compound & symmetry & case & functional & remark & result & experiment \\
\hline
Au4Si3Sb & I4/mmm & - & PET-OMat-S (machine-learned potential) & - & elastic stiffness constant C44 1.32 GPa; ν (Hill average) 0.435 & - \\
Zn3Pt4Mg & I4/mmm, #139 & +1.2% biaxial strain parallel to (100) & DFT (PBEsol) & - & D(E) averaged from about 0.2 eV below to about 0.2 eV above EF 0.233 states/eV per atom; energy relative to the unstrained structure 2.734 meV atom⁻¹; mean biaxial stress (tension positive) 2.492 GPa & - \\
Al5NiAgRh & P3m1, #156 & at a pressure of 4 GPa & HSE12s & - & calculated band gap 0.0 eV & - \\
VMnIrNi & Pmmm & - & DFT (PBEsol) & doubtful & atomic orbital magnetic moment (most magnetic element) 0.024 Bohr magnetons; modulus of rigidity (Hill average) 146.9 GPa; VRH Young's modulus 366.5 GPa; ν (Hill average) 0.247; longitudinal sound velocity vl (polycrystalline) 5.955 km/s; aggregate shear-wave velocity VS 3.450 km/s & - \\
Ba2CaOsO6 & I4/m & - & r2SCAN meta-GGA & not the ground state & magnetic moment 0.2 μB per atom & - \\
NbTaVN3 & P3m1, #156 & at a pressure of 3 GPa & r2SCAN meta-GGA & - & D(E) averaged from about 0.2 eV below to about 0.2 eV above EF 0.582 states/eV per atom & - \\
Mo3TiSi8 & Pm, #6 & - & DFT (PBEsol) & - & calculated band gap 0.0 eV & - \\
VTi4C2N3 & R3m, #160 & - & PET-OMat-S (machine-learned potential) & without LO-TO splitting & highest phonon wavenumber at q = 0 (without LO–TO splitting) 690 cm-1 & - \\
AlAg7 & I4/mmm, #139 & - & r2SCAN meta-GGA & - & V/N 17 Å3/atom & - \\
wurtzite cadmium oxide & - & optimized starting from the Cmc2_1 phase & SevenNet-l3i5 (machine-learned potential) & - & bulk modulus B 99 GPa & CdO (Fm-3m): bulk modulus 147 GPa (powder, high-pressure X-ray diffraction) \\
BiGaNa & C2/m, #12 & under +2.4% shear between [100] and [010] & r2SCAN meta-GGA & - & calculated band gap 0.0 eV & - \\
Cu4ScGd & P2_1/m, #11 & - & SevenNet-l3i5 (machine-learned potential) & - & aggregate shear-wave velocity VS 1.502 km/s; Debye temperature ΘD from the average sound velocity 197.4 K & - \\
In3MgBa & I-4m2, #119 & uniaxial [100] strain of -1.5% & SevenNet-0 (machine-learned potential) & - & energy relative to the unstrained structure 0.605 meV atom⁻¹; axial stress under uniaxial loading (tensile positive) -0.406 GPa & - \\
C3S8 & P-1, #2 & - & r2SCAN+D3(BJ) & - & minimum optical phonon frequency ω_min at the Γ point (imaginary modes negative) 37.92 cm-1 & - \\
zirconium molybdate & P-3m1, #164 & at a pressure of 3 GPa & rev-vdW-DF2 & - & me* 0.86 m₀ & - \\
ZrGa12 & Fm-3m & - & TM & - & V/N 22 Å3/atom & - \\